First-principles data

formula	symmetry	system	theory	result	experiment
Ag1 Rh2 Zn3	P4/mmm	-	MS2	volume 13.8 Å³/atom	-
Ag3AsO4	P-43n	+3% biaxial strain in the (001) plane	M06-SX	calculated smallest direct gap 1.670 eV	unstrained Ag3AsO4 (P-43n): band gap = 1.55 eV (powder, diffuse reflectance)
Co2 Fe1 Sb1	I4/mmm	-0.5% equibiaxial strain in (001)	CHGNet 0.3.0 (machine-learned potential)	energy relative to the unstrained cell 0.134 meV/atom; mean in-plane stress, positive in tension -0.288 GPa	-
ordered SrS0.25Se0.75	Pmmm	-	HSE06	calculated band gap 3.15 eV	-
Ba1 Cu2 Se1 Te3 Ti1	P1	-	PBEsol	bulk modulus 34 GPa	-
K2ThSnS4	P2/m	on the lattice of Tl2ThSnS4	r2SCAN	lowest optical phonon at the zone centre (negative if imaginary) 28.37 cm⁻¹; mean electronic relative permittivity 5.402; long-wavelength refractive index (mean over directions) 2.324	-
C2 Hf1 Nb1	P-6m2	-	LDA	density of states within about 0.2 eV of the Fermi level 0.271 states/eV per atom; mean Fermi velocity 6.030 10⁵ m/s	-
half-Heusler TiPtGe	-	-3% equibiaxial strain in (110)	PBEsol+DMFT	calculated band gap 0.69 eV	-
MgS2O6	R3	-	rVV10	elastic constant C33 32.28 GPa; elastic constant C44 3.16 GPa; Poisson's ratio (Hill average) 0.232	-
CuInSiTe3Se	P1	-	LDA	volume 27.5 Å³/atom	-
Ag2 Si1 Te4 Zn1	I-42m	-	r2SCAN	lattice constant a 6.085 Å; lattice constant c 12.95 Å; density 5.679 g/cm³; mean distance to the nearest neighbour 2.622 Å	-
C3 Nb1 Ta1 W2	R3m	-	PBEsol+DMFT	largest lasting moment of a d shell in the paramagnet 0.026 μB; largest instantaneous moment of a d shell 1.687 μB; mass enhancement of the quasiparticles 1.015	-